First-principles data

| crystal | symmetry | theory | volume [Å³ per atom] | experiment |
|---|---|---|---|---|
| rock-salt AgCl | Fm-3m | LAK | 22.9 | volume 21.33 Å³/atom (diffraction) |